First-principles data

r²SCAN+rVV10 predicts that Ta2VCrCo2 (C2/m) has a density of states within about 0.2 eV of the Fermi level of 1.258 states/eV per atom.
DFT-LDA predicts that Rh3Zn5 (Cmmm) has a density of states within about 0.2 eV of the Fermi level of 0.303 states/eV per atom.
optB88-vdW gives Sr2Rh3Al (R-3m) a density of states within about 0.2 eV of the Fermi level of 0.455 states/eV per atom.
r2SCAN meta-GGA predicts that MnPd3 (Pm-3m) (keeping the MnNi3 lattice) has a density of states within about 0.2 eV of the Fermi level of 0.744 states/eV per atom, a mean Fermi velocity of 4.024 10⁵ m/s, a spin polarisation near the Fermi level of 5.08 % and a largest spin moment on one atom of 3.774 μB. Experimentally, unstrained MnPd3 (I4/mmm) has an ordered moment of 4 μB (powder, for Mn, neutron diffraction).